* AlAu2 (Cmc21), (010)-oriented surface, film 8.8 angstroms in thickness: DFT (PBEsol) WF 4.7 eV
* BC2F2LiO4 (Cmcm), Cl-for-O substitution (site 1 of 2), site fraction 1/16: DD-PBE0 calculated HOMO-LUMO energy gap ΔEHL 5.410 eV, total spin moment ms of the cell 1 Bohr magnetons, highest spin magnetic moment among all atomic sites 0.299 Bohr magnetons
* Pd4Ti3 (I4/mmm), (101)-oriented surface, film 9.6 angstroms in thickness: HSE06 hybrid DFT density of states N(E) averaged over approximately EF ± 0.2 eV 0.449 states/eV per atom
* Co7V3 (C2/m): r2SCAN+rVV10 ΔEf 0.0 eV atom⁻¹
* AlAs7In7P (Pmm2), neutral As vacancy defect (site 2 of 7), 32-site supercell, all Δμ = 0 relative to the elemental phases: vdW-DF-cx (remark: doubtful: it includes the strain energy of another functional's geometry) formation enthalpy 1.9 eV
* Bi2S3Sb2Te3, nanosheet: r2SCAN+rVV10 electron affinity 4.9 eV
* CuInRhZr (F-43m), (110)-oriented surface, film 4.5 angstroms in thickness: DFT (PBEsol) surface formation energy 1.6 J/m^2
* MgRhZr (Pnma), Cu-for-Rh substitution, site fraction 1/8: BEEF-vdW density of states N(E) averaged over approximately EF ± 0.4 eV 0.638 states/eV per atom
* IrLiMnO6 (P312), (11-20)-oriented surface, film 5.0 angstroms in thickness: HISS highest spin magnetic moment among all atomic sites 1.815 Bohr magnetons
* Ag5AuZn6 (Cmmm): PET-OMat-S (machine-learned potential) Voigt–Reuss–Hill shear modulus 19.37 GPa, polycrystalline Young's modulus (Hill) 54.14 GPa, isotropic Poisson ratio (VRH) 0.398, speed of sound (longitudinal, polycrystalline) 3.433 km s⁻¹, shear sound speed (polycrystalline) 1.415 km s⁻¹, θD from elastic constants 188.7 K
* Pt4SSe7 (P3m1), Sb-for-Pt substitution (site 4 of 4), site fraction 1/12: OFR2 (remark: doubtful: it includes the strain energy of another functional's geometry) ΔE_sub 0.9 eV
* Ag2Au3 (I4/mmm), (110)-oriented surface, film 8.1 angstroms in thickness: rMS-RPBEl (remark: doubtful: it includes the strain energy of another functional's geometry) surface formation energy 0.9 J/m^2
* skippenite (Bi2Se2Te) (R-3m), Lu-for-Bi substitution, 12.5% Lu doping: HSE06+D3 calculated widest gap in the density of states around EF 1.522 eV, calculated HOMO-LUMO energy gap ΔEHL 1.522 eV [measured: undoped Bi2Se2Te (alloy, R-3m): band gap 0.25 eV (ARPES at 10-80 K)]
* SrScAs (I4/mmm), (100) surface, 6.6 Å film: r2SCAN meta-GGA density of states N(E) averaged over approximately EF ± 0.2 eV 0.885 states/eV per atom
* LaSi3Ta, slab cut parallel to the (11-20) plane, thickness t ≈ 9 Å (ordered-cell indices): HSE06 hybrid DFT calculated band gap Eg 0.0 eV
* 4H-Ag, (11-20)-oriented surface, film 7.2 angstroms in thickness: r2SCAN meta-GGA calculated band gap Eg 0.0 eV [measured: bulk Ag (Fm-3m): band gap 0 eV (a metal, no gap)]
* CdCo2F6 (P-31m), (10-10)-oriented surface, film 17.9 angstroms in thickness: r2SCAN+rVV10 magnetic moment per atom 0.7 μ_B/atom
* AgAuIn (P4/nmm), (001)-oriented surface, film 8.7 angstroms in thickness: DFT-LDA density of states N(E) averaged over approximately EF ± 0.2 eV 0.327 states/eV per atom
* RhCo4 (I4/mmm), (001) surface, 8.7 Å film: DFT-LDA magnetic moment per atom 1.4 μ_B/atom
* Cu3SbTe4 (I-42m): HSE06 hybrid DFT density of states N(E) averaged over approximately EF ± 0.2 eV 0.116 states/eV per atom
* BiBr (P-1), Sn-for-Bi substitution (site 3 of 4), site fraction 1/16: r2SCAN meta-GGA total spin moment ms of the cell 1 Bohr magnetons, highest spin magnetic moment among all atomic sites 0.276 Bohr magnetons
* BeCdSe2 (Pmn21): DFT (PBEsol) atomic volume 22 Å³ per atom
* Ni2P2Sc (P-3m1): r2SCAN meta-GGA density of states N(E) averaged over approximately EF ± 0.4 eV 0.691 states/eV per atom
* Cs2RbOCl (Cmcm), P substituting for O, 1 in 6: HSE06 hybrid DFT calculated widest gap in the density of states around EF 1.429 eV, calculated HOMO-LUMO energy gap ΔEHL 1.429 eV, total spin moment ms of the cell 1 Bohr magnetons, highest spin magnetic moment among all atomic sites 0.652 Bohr magnetons